Computed values

wurtzite InP (P63mc)
functional: PET-MAD-S 1.6 (machine-learned potential)
K0: 65 GPa
experimental value: InP (F-43m): bulk modulus = 71 GPa (from measured elastic constants)